Simulation summary

formula & symmetry & case & functional & remark & volume per atom [Å³/atom] & experimental value \\
\hline
strontium aluminum titanium oxide SrAl2TiO6 & P4/mmm & - & SevenNet-l3i5 (machine-learned potential) & - & 10.0 & - \\
ZnPbO2 & P4mm & -0.8% uniaxial strain along [110] & vdW-DF-cx & doubtful: it relaxed to a cell whose proportions differ from the given one's by over 8% & 15.0 & - \\
zinc blende AlAs & - & -1% biaxial strain in the (111) plane & GFN1-xTB (tight binding) & - & 21.4 & unstrained AlAs (F-43m): volume 22.67 Å³/atom (diffraction) \\
WVO4 & P2/c & - & DFT-PBEsol & - & 10.6 & - \\
beta-LiGaO2 & - & -1% biaxial strain in the (010) plane & DFT-PBE & - & 11.1 & unstrained LiGaO2 (Pna21): volume 10.75 Å³/atom (diffraction) \\
Mg2C2O3S3 & C2 & - & SevenNet-l3i5 (machine-learned potential) & - & 18.5 & - \\
α-SnO & P4/nmm & - & rVV10 & - & 18.7 & volume 18.13 Å³/atom (296 K, diffraction) \\
indium gallium aluminum oxide In2GaAlO6 & R3 & - & RPBE & - & 11.5 & - \\
lithium titanium oxide Li8TiO6 & R-3 & - & DFT-PBEsol & - & 8.2 & - \\
bismuth iron oxide BiFeO3 & R3c & spins ferromagnetic & DFT-PBEsol & - & 11.6 & BiFeO3 (R3c): volume 12.48 Å³/atom (diffraction) \\
WZrSi2 & Pmc21 & - & DFT (r2SCAN) & - & 15.7 & - \\
Ga2AlSbAs2 & P3m1 & -2% uniaxial strain along [11-20] & DFT-PBEsol & - & 24.8 & - \\
Ta-Nb-Cu-Al compound TaNb2CuAl7 & Cm & - & PET-OMAD-S (machine-learned potential) & - & 15.6 & - \\
tin silicide Sn7Si5 & P3m1 & - & LAK & - & 29.9 & - \\
magnesium zinc oxide Mg3Zn2O5 & R-3m & - & PET-MAD-S 1.6 (machine-learned potential) & - & 9.5 & - \\
tantalum niobium nitride Ta2NbN3 & P3 & - & MACE-MPA-0 (machine-learned potential) & - & 11.3 & - \\
Pb2SnSeTe2 & Imm2 & +0.8% biaxial strain in the (010) plane & DFT-PBEsol & - & 31.4 & - \\
C & R-3m & +0.8% biaxial strain in the (0001) plane & DFT (LDA) & - & 9.0 & unstrained C (Fd-3m): volume 5.67 Å³/atom (323 K, diffraction) \\
Cd4Se3S & P-43m & - & PET-OMat-S+D3(BJ) (machine-learned potential) & - & 27.8 & - \\
lanthanum tantalum oxide La3TaO7 & C2221 & - & MACE-MPA-0 (machine-learned potential) & - & 15.5 & - \\
tetragonal Pt2Si & - & +1.2% biaxial strain in the (110) plane & DFT-PBEsol & - & 15.6 & unstrained Pt2Si (I4/mmm): volume 15.49 Å³/atom (diffraction) \\
indium gallium nitride In3GaN4 & Pm & - & rev-vdW-DF2 & - & 15.0 & - \\
Hg2STe & R3m & - & PET-OMAD-S (machine-learned potential) & - & 29.9 & - \\
Li2CdSiSe4 & I-4 & - & DFT-PBEsol & - & 23.9 & - \\
niobium molybdenum nitride NbMoN2 & P-3m1 & - & SevenNet-l3i5 (machine-learned potential) & - & 10.9 & - \\
Ir-Cu-Al compound IrCuAl2 & P4/mmm & at 4 GPa & PET-MAD-S 1.6 (machine-learned potential) & - & 12.9 & - \\
Al3NP2 & P3m1 & - & revPBE & - & 17.5 & - \\
In5B2P4As3 & R3m & - & PET-OMat-S (machine-learned potential) & - & 23.4 & - \\
tantalum niobium phosphide TaNb3P4 & P3m1 & - & DFT-PBE & - & 19.6 & - \\
MgZnO2 & R3m & +0.8% biaxial strain in the (0001) plane & PET-MAD-S 1.6 (machine-learned potential) & - & 11.9 & - \\
low cristobalite (SiO2) & - & -1.2% biaxial strain in the (001) plane & DFT-PBE & - & 15.0 & unstrained SiO2 (P41212): volume 14.35 Å³/atom (diffraction) \\
GeSSe & Cc & - & PET-MAD-S 1.6 (machine-learned potential) & - & 26.2 & - \\